First-principles data

We ran PBE0@PBE on a 2D form of Mo1 S4 W1 in Cm (2-layer stack) (remark: doubtful) and found that its electron affinity is 3.47 eV.
We ran DFT (r2SCAN) on a (0001)-oriented alpha-quartz germanium dioxide surface (9.6 Å thin film) and found that its electron affinity is 4.80 eV.
When a (100)-oriented K1 La1 O6 Ti2 surface in I-42m (8.2 Å thin film) is calculated with DFT-PBEsol, the electron affinity is 3.81 eV.
We ran DFT-PBEsol on a (110)-oriented 3C-gallium phosphide surface (15.6 Å thin film) and found that its electron affinity is 4.08 eV. As measured, it has an electron affinity of 3.74 eV ((110) face, photoemission ionisation energy less the band gap).
When a (11-20)-oriented wurtzite magnesium telluride surface (6.9 Å thin film) is calculated with hybrid DFT (HSE06), the electron affinity is 2.86 eV.
We ran HSE06+D3(BJ) on a (010)-oriented Al2 As1 In1 Sb2 surface in Cm (4.4 Å thin film) and found that its electron affinity is 3.46 eV.
When a (001)-oriented Cd2 Cl1 P3 surface in C2/c (3.8 Å thin film) is calculated with DFT-PBE, the electron affinity is 3.41 eV.
We ran DFT-PBEsol on the (100) surface of ZrO2 in Pca21 (7.9 Å film) and found that its electron affinity is 3.74 eV. In experiments on ZrO2 (phase not stated), the electron affinity is 2.5 eV.